Simulation summary

Ga2AlAs3 (P3m1), +1.6% biaxial strain in the (0001) plane by r2SCAN -> mean atomic volume 23.4 Å3/atom
B2In4NSb5 (P3m1) by MACE-MPA-0 (machine-learned potential) -> E_form 0.21 eV atom⁻¹
O3SnZn (C2/m), under an applied pressure of 6 GPa by PBE0@PBE -> computed direct band gap 3.316 eV; vs experiment: O3SnZn (R-3) at ambient pressure: band gap = 3.7 eV (powder, optical absorption)
GeO8Sn3 (C2/m) by PBEsol -> hole effective mass (harmonic mean over directions) 1.431 mₑ
AlAs8B7 (Fmm2) by HSE06@PBE -> computed E_gap 0.94 eV
Li4BN2Cl (P4/mmm) by PET-OMat-S (machine-learned potential) -> lowest zone-center optical phonon frequency (negative if imaginary) 158.5 cm^-1
half-Heusler LaPtBi (F-43m) by PBE -> E_form -1.00 eV atom⁻¹
Ga3NP2 (Cc), +2% axial strain in the [100] direction by PBEsol -> hole effective mass (harmonic mean over directions) 0.241 mₑ, E_strain 3.369 meV per atom, uniaxial normal stress (compression negative) 3.285 GPa
HfO2 (P42/nmc), +1% uniaxial strain along [001] by PBE -> computed direct band gap 4.657 eV; vs experiment: unstrained HfO2 (monoclinic, P21/c): smallest direct gap = 5.61 eV (powder, 300 K, diffuse reflectance)
CaPb2TeO6 (Fm-3m) by PBE -> mean atomic volume 14.7 Å3/atom
Sc5GaN6 (P-6m2) by PBEsol -> static dielectric constant 31.0
SiSn (P3m1) by r2SCAN -> lattice parameter along the a axis 4.235 Å, length of lattice vector c 13.98 Å, crystallographic density Dx 4.489 g/cc, mean distance to the closest neighbouring atom 2.542 Å, shortest distance between tin and a neighbouring atom 2.598 Å
Al2NbO8Ta (I-4m2) by MACE-MPA-0 (machine-learned potential) -> E_form -2.91 eV atom⁻¹
LuMo4Nb (F-43m) by PET-OMat-S (machine-learned potential) -> mean atomic volume 18.2 Å3/atom
NbOBrI, sheet by PBE0@PBE -> computed E_gap 2.31 eV
BN, two-dimensional crystal, +1% in-plane biaxial strain by HSE06 -> computed direct band gap 6.015 eV
As3Ca6P (R-3m) by PBEsol -> lowest zone-center optical phonon frequency (negative if imaginary) 37.46 cm^-1
BiCuOTe (P4/nmm), +1% biaxial (001) strain at constant perpendicular cell length by PBE -> computed E_gap 0.00 eV; vs experiment: unstrained BiCuOTe (P4/nmm): band gap = 0.4 eV (approximate value)
GeSb2Te4 (I-4m2) by rev-vdW-DF2 -> mean atomic volume 33.0 Å3/atom
Ba2N4ScV (P4mm), (100)-plane biaxial strain: -3.6% by PBE -> N(E) within ~0.2 eV of EF 0.150 states/eV per atom, E_strain 15.56 meV per atom, average in-plane normal stress (+ tensile, − compressive) -4.490 GPa
HfSiO4 (F-43m), -1.2% uniaxial strain along [111] by PBEsol -> computed E_gap 4.91 eV; vs experiment: unstrained HfSiO4 (amorphous): band gap = 6.0 eV
CuLaO6Ti2 (P4/mmm) by MACE-MPA-0 (machine-learned potential) -> mean atomic volume 11.9 Å3/atom
CuMgO2 (P4mm) by rev-vdW-DF2 -> crystallographic density Dx 3.730 g/cc, mean distance to the closest neighbouring atom 1.966 Å, lattice parameter along the a axis 3.904 Å, length of lattice vector c 10.50 Å, mean distance d_avg of the 4 nearest atoms from the Cu site 1.971 Å
Pt2GeSi (Pmc21), +2% biaxial strain in the (001) plane by PBE -> N(E) within ~0.2 eV of EF 0.274 states/eV per atom, E_strain 8.844 meV per atom, average in-plane normal stress (+ tensile, − compressive) 4.122 GPa